* orthorhombic VNbTa in No. 74, biaxial ε$_∥$ = -2.25%, (001) plane: PET-OMat-S (machine-learned potential) atomic volume 16.8 Å3/atom
* cubic MnTiSr$_2$O$_6$ in No. 225, biaxial ε$_∥$ = -1.2%, (001) plane: LDA atomic volume 10.8 Å3/atom
* HfNb2TiO8 in Pm, -2.4% uniaxial strain along [100]: r²SCAN atomic volume 11.6 Å3/atom
* rock-salt PbSe, biaxial ε$_∥$ = -1.6%, (001) plane: GGA-PBE atomic volume 29.1 Å3/atom [experiment: unstrained PbSe (Fm-3m): volume 28.71 Å³/atom (diffraction)]
* orthorhombic SnW$_5$Si$_9$ in No. 42: PET-OMat-S (machine-learned potential) atomic volume 14.3 Å3/atom
* monoclinic NiCoSrF$_7$ in No. 5: PBE+U atomic volume 12.8 Å3/atom
* trigonal WSeTe in No. 156, 2 GPa: LDA atomic volume 21.3 Å3/atom
* monoclinic SiO$_2$ in No. 5, biaxial ε$_∥$ = -2%, (001) plane: Tersoff (force field) atomic volume 18.4 Å3/atom [experiment: unstrained SiO2 (P3121): volume 12.58 Å³/atom (diffraction)]
* trigonal Pb$_3$SeTe$_2$ in No. 164, 1 GPa: optB86b-vdW atomic volume 31.8 Å3/atom
* RuV2WO10 in Pmn21, +1% biaxial strain in the (001) plane: GGA-PBE atomic volume 16.0 Å3/atom
* zinc-blende ZnS in F-43m, -1% uniaxial strain along [111]: GGA-PBEsol atomic volume 19.1 Å3/atom [experiment: unstrained ZnS (F-43m): volume 19.84 Å³/atom (diffraction)]
* hexagonal MgRbF$_3$ in No. 194: PET-OMat-S (machine-learned potential) atomic volume 14.7 Å3/atom
* tetragonal Ge$_2$HfZrO$_6$ in No. 107, 6 GPa: MACE-MPA-0 (machine-learned potential) atomic volume 13.9 Å3/atom
* monoclinic Hg$_6$SeTe$_5$ in No. 8: GGA-PBEsol atomic volume 33.6 Å3/atom
* monoclinic SiGe in No. 8: r²SCAN atomic volume 21.4 Å3/atom
* cubic Si$_7$Ge in No. 215: LDA atomic volume 20.0 Å3/atom
* tetragonal HfZrO$_4$ in No. 115, uniaxially strained by +2.4% along [110]: PET-OMat-S (machine-learned potential) atomic volume 11.6 Å3/atom
* hexagonal Ge$_3$Sn$_3$N$_8$ in No. 174, biaxial ε$_∥$ = -2.4%, (0001) plane: GGA-PBE atomic volume 14.1 Å3/atom
* orthorhombic WO$_3$ in No. 61, uniaxially strained by +1% along [001]: GGA-PBE atomic volume 14.3 Å3/atom [experiment: unstrained WO3 (P21/c): volume 13.24 Å³/atom (diffraction)]
* Y2Ga3AlN6 in Cm: r²SCAN atomic volume 13.1 Å3/atom
* SrZrI2 in P-3m1: GGA-PBEsol atomic volume 28.5 Å3/atom
* ScBi2FeO6 in R3, +2.4% biaxial strain in the (0001) plane: PET-OMat-S (machine-learned potential) atomic volume 13.9 Å3/atom
* Hf3GeO8 in P-43m: SevenNet-l3i5 (machine-learned potential) atomic volume 10.8 Å3/atom
* hexagonal RhRu in No. 187: GGA-PBE atomic volume 13.9 Å3/atom
* tetragonal Sn$_3$ZnO$_4$ in No. 99, 2 GPa: rev-vdW-DF2 atomic volume 16.5 Å3/atom
* rutile-type ZrO2 in P42/mnm: PET-OMat-S+D3(BJ) (machine-learned potential) atomic volume 12.9 Å3/atom [experiment: ZrO2 (P21/c): volume 11.72 Å³/atom (diffraction)]
* Ti3C2Ge in P63/mmc, at 3 GPa: r2SCAN+D3(BJ) atomic volume 11.9 Å3/atom
* orthorhombic TaTiO$_4$ in No. 30: GGA-PBEsol atomic volume 11.0 Å3/atom
* tetragonal CuCoTi$_2$ in No. 123, biaxial ε$_∥$ = +0.5%, (100) plane: PET-OMat-S (machine-learned potential) atomic volume 13.8 Å3/atom
* NiAs-type ScTe in P63/mmc, +2% biaxial strain in the (0001) plane: PET-OMat-S (machine-learned potential) atomic volume 26.5 Å3/atom
* rhombohedral CuSbC$_2$O$_6$ in No. 148, 4.5 GPa: GGA-PBEsol atomic volume 10.6 Å3/atom
* hexagonal Al$_3$Ta$_2$Sc$_2$ in No. 191: PET-OMat-S (machine-learned potential) atomic volume 18.4 Å3/atom